Computed values

wurtzite boron monoarsenide (uniaxial strain ∥ [0001]: -1.5%) was studied in HSE06, where its calculated smallest direct gap equals 2.854 eV. When unstrained BAs (zinc blende, F-43m) is measured, the smallest direct gap is 4.12 eV (300 K, spectroscopic ellipsometry).
Cs<sub>3</sub>KH<sub>4</sub>O<sub>4</sub> (P1, No. 1) was studied in HSE12s, where its calculated smallest direct gap equals 5.540 eV.
Within DD-PBE0, TlLaSTe (R3m) (on the lattice of KLaSTe) is found to have a calculated smallest direct gap of 2.719 eV.
Within HSE12s, Na<sub>2</sub>In<sub>3</sub>Br<sub>5</sub> (C2/m, No. 12) is found to have a calculated smallest direct gap of 2.420 eV.
Within r²SCAN, Rb<sub>2</sub>PdSSe (Imm2, No. 44) is found to have a calculated smallest direct gap of 1.698 eV.
Within HSEsol, SrPdF<sub>6</sub> (Fm-3m, No. 225) (biaxially strained by +3% in the (001) plane, cell otherwise fixed) is found to have a calculated smallest direct gap of 4.542 eV, a strain energy per atom of 13.79 meV per atom and an average in-plane stress (tensile positive) of 3.399 GPa.
Within DSH, Ba4P2ClBr (P2/m) is found to have a calculated smallest direct gap of 2.512 eV.
tetragonal perovskite lead titanium oxide ((100) in-plane biaxial strain of +3%) was studied in HISS, where its calculated smallest direct gap equals 4.301 eV.
GaAl4Sb5 (Cm) was studied in HSE06, where its calculated smallest direct gap equals 1.871 eV, its direction-averaged hole mass m<sub>h</sub> (harmonic mean) equals 0.177 m0, its Hill shear modulus equals 33.21 GPa, its Young's modulus (Voigt–Reuss–Hill average) equals 83.12 GPa, its Poisson's ratio (Voigt–Reuss–Hill average) equals 0.251 and its Vickers hardness predicted by an empirical model equals 5.015 GPa. In experiments on Al0.8Ga0.2Sb (alloy, F-43m), the band gap is 1.49 eV (300 K, cast ingot, p-type 8.6e17 to 2.8e18 cm-3, optical).
Within r2SCAN+rVV10, InGa<sub>2</sub>AlSb<sub>4</sub> (Cm, No. 8) is found to have a calculated smallest direct gap of 0.549 eV.
Sn<sub>3</sub>Ge<sub>2</sub>Si<sub>7</sub> (Cm, No. 8) was studied in HSE06, where its calculated smallest direct gap equals 0.471 eV.
K<sub>2</sub>ScO<sub>6</sub>Cl (Fm-3m, No. 225) was studied in evGW0@r2SCAN, where its calculated smallest direct gap equals 3.400 eV.
tellurium disulfide (TeS<sub>2</sub>) (R-3m, No. 166) (uniaxial strain ∥ [11-20]: +1.2%) was studied in HSE06+D3, where its calculated smallest direct gap equals 1.077 eV, its strain energy per atom equals 1.036 meV per atom and its longitudinal stress in uniaxial tension (+) or compression (−) equals 1.094 GPa.
BeCdO2 (Pmn21) was studied in evGW0@r2SCAN, where its calculated smallest direct gap equals 3.008 eV.
HfRuIrAl (F-43m, No. 216) (in the unit cell of TiRuIrAl) was studied in M11, where its calculated smallest direct gap equals 4.605 eV.
Within HSE06, silicon(IV) sulfide (SiS<sub>2</sub>) (Ibam, No. 72) is found to have a calculated smallest direct gap of 3.631 eV.
Within HSE06, In<sub>3</sub>Ga<sub>2</sub>AlAs<sub>6</sub> (C222, No. 21) is found to have a calculated smallest direct gap of 0.919 eV.
Within HSE06, MgPbSn<sub>2</sub>Te<sub>4</sub> (P2/m, No. 10) ((001) in-plane biaxial strain of +3%) is found to have a calculated smallest direct gap of 0.667 eV, a strain energy per atom of 11.27 meV per atom and an average in-plane stress (tensile positive) of 1.871 GPa.
Within TASK, K2PbGeBr6 (R3) (at 3 GPa) is found to have a calculated smallest direct gap of 2.832 eV.
Within RS-DDH, NaGaSTe (Cc, No. 9) is found to have a calculated smallest direct gap of 3.255 eV.
Within LDA, bismuth thioiodide (BiSI) (P3m1, No. 156) is found to have a calculated smallest direct gap of 1.800 eV. In the lab, BiSI (Pnma) shows a smallest direct gap of 1.63 eV (room-temperature photoluminescence peak).
Ga2Al5As4Sb3 (R3m) was studied in r²SCAN, where its calculated smallest direct gap equals 0.180 eV.
Within WC, CuGa<sub>3</sub>P<sub>2</sub>Se<sub>2</sub> (P-4m2, No. 115) is found to have a calculated smallest direct gap of 0.345 eV.
Within PBEsol, SrIrO<sub>6</sub>I (P312, No. 149) is found to have a calculated smallest direct gap of 0.983 eV.
Within evGW0@r2SCAN, CdSnGeZnSe4 (Pm) (remark: doubtful: differences from other cells or methods may come from unequal k-meshes, smearings or other settings) is found to have a calculated smallest direct gap of 1.666 eV.
FrK<sub>3</sub>I<sub>4</sub> (Cmmm, No. 65) was studied in rev-vdW-DF2, where its calculated smallest direct gap equals 3.569 eV.
α-CO (P213) (at 1.5 GPa) was studied in vdW-DF3-opt2, where its calculated smallest direct gap equals 5.370 eV.
ZnBeSi2As4 (I-4) was studied in HSE06, where its calculated smallest direct gap equals 1.761 eV.
MgLa2O4 (Imma) was studied in vdW-DF-cx, where its calculated smallest direct gap equals 3.171 eV.
Within MN12-SX, InAlO<sub>3</sub> (R3m, No. 160) is found to have a calculated smallest direct gap of 3.724 eV.
Hg<sub>2</sub>Zn<sub>3</sub>S<sub>5</sub> (R3m, No. 160) (uniaxial strain ∥ [11-20]: +1%) was studied in HSE06, where its calculated smallest direct gap equals 1.556 eV, its strain energy per atom equals 0.462 meV per atom and its longitudinal stress in uniaxial tension (+) or compression (−) equals 0.661 GPa.
MgCd3STe3 (Amm2) (on the lattice of MgZn3STe3) was studied in PBEsol, where its calculated smallest direct gap equals 0.884 eV.